Simulation summary

Crystal	Space group	System	Functional	Remark	Result	observed
GaAl4P5	Imm2	-	PBE+D3(BJ)	doubtful	electron effective mass 0.34 m_e	-
δ-AuSn	-	-1% strain applied along the [11-20] axis	PET-MAD-S 1.6 (machine-learned potential)	-	lowest optical phonon frequency at Γ (imaginary shown as negative) 46.08 cm^-1	-
Hg2SnSe4	I-4	(001) in-plane biaxial strain of -3%	LDA	-	lattice parameter a 5.556 angstrom; unit cell dimension c 11.82 angstrom; mass per unit volume 7.604 g/cm3; average nearest-neighbor distance ⟨dNN⟩ 2.572 angstrom; minimum first-shell distance around Se 2.546 angstrom; d_max from Se to its first coordination shell 2.641 angstrom	unstrained Hg2SnSe4 (thiogallate (defect chalcopyrite), I-4): a = 5.779 Å, density = 7.03 g/cm³ (directly measured density)
PbMgS2	R3m	-	PBEsol	-	harmonic mean of the directional hole effective masses 0.724 m_e	-
HfTiN	Pmn21	+1.6% strain applied along the [010] axis	PET-OMat-S (machine-learned potential)	-	volume per atom 14.1 Å³ per atom	-
hexagonal La2O3	-	-	SevenNet-0 (machine-learned potential)	-	volume per atom 16.6 Å³ per atom	La2O3 (Ia-3): volume = 18.62 Å³/atom (diffraction)
Li2HgBi	F-43m	-	r2SCAN+SOC	-	enthalpy of formation -0.25 eV/atom	-
GaAsP2Te6	P21	-	rev-vdW-DF2	-	mass per unit volume 5.541 g/cm3; average nearest-neighbor distance ⟨dNN⟩ 2.568 angstrom; lattice parameter a 7.469 angstrom; b-axis lattice constant 7.417 angstrom; unit cell dimension c 10.52 angstrom; lattice parameter β (conventional cell) 90.19 degrees	-